SrRa2Si2O7 (P-42_1m, no. 113) by r²SCAN => density 5.43 g/cm³, cohesive energy 6.00 eV/atom
RhFe2Si (R-3m, no. 166) by r²SCAN => volume 12 Å³/atom
LiMnO2 (Pmma) by r2SCAN+U => volume 9 Å³/atom; vs expt.: LiMnO2 (Pmmn): volume 9.23 Å³/atom (diffraction)
GeAs (P3m1) by r2SCAN+D4 => volume 23 Å³/atom
Be3Ir2Rh2B (Cmmm, no. 65) by GGA-PBE => net moment 0.0 μB/atom
Pd4Rb3F12 (P4/mmm, no. 123) by GGA-PBEsol => volume 16 Å³/atom
Li5SiN3 (C222_1, no. 20) by GGA-PBE => volume 9 Å³/atom
ZnPb2F6 (Aea2, no. 41) by r2SCAN+rVV10 => density 7.96 g/cm³, energy above competing phases -12 meV/atom, cohesive energy 4.08 eV/atom